AlGa2N3 (Cc), -1% uniaxial strain along [100] | PBEsol | hole mass (harmonic mean over directions): 0.521 m_e | energy relative to the unstrained cell: 1.031 meV/atom | uniaxial stress, positive in tension: -2.885 GPa
ScInN2 (P4/mmm) | PBEsol | shear modulus (Hill average): 120.9 GPa | Young's modulus (Hill average): 300.4 GPa | elastic constant C11: 382.3 GPa | elastic constant C12: 82.75 GPa | elastic constant C13: 127.5 GPa
bcc Nb, (001) biaxial strain, ε = +0.75% | r2SCAN+SOC | volume: 18.1 Å³/atom; vs measured: unstrained Nb (Im-3m): volume 17.98 Å³/atom (diffraction)
Nb7Co6 (R-3m), +1.5% biaxial strain in the (0001) plane | PET-MAD-S 1.6 (machine-learned potential) | energy relative to the unstrained cell: 6.399 meV/atom | mean in-plane stress, positive in tension: 4.734 GPa
As$_4$P$_3$Cl$_3$ (Pc), (001) biaxial strain, ε = +0.75% | HSE06@PBE | computed band gap: 1.24 eV
ordered In$_{0.75}$Ga$_{0.25}$Se$_{0.75}$S$_{0.25}$ (P3m1), (0001) biaxial strain, ε = +1.5% | HSE06@PBE | computed smallest direct gap: 0.797 eV
SnReS2Se2 (P3m1) | r2SCAN+rVV10 (remark: doubtful: it includes the strain energy of another functional's geometry) | energy of formation: -0.18 eV/atom
ordered MoS$_{1.75}$Se$_{0.25}$ (P3m1) | PBE+D3(BJ) | lattice constant a: 3.163 Å | lattice constant c: 24.29 Å | density: 5.421 g/cm³ | mean distance to the nearest neighbour: 2.410 Å | shortest distance from Mo to its first shell of neighbours: 2.394 Å | longest distance from Mo to its first shell of neighbours: 2.514 Å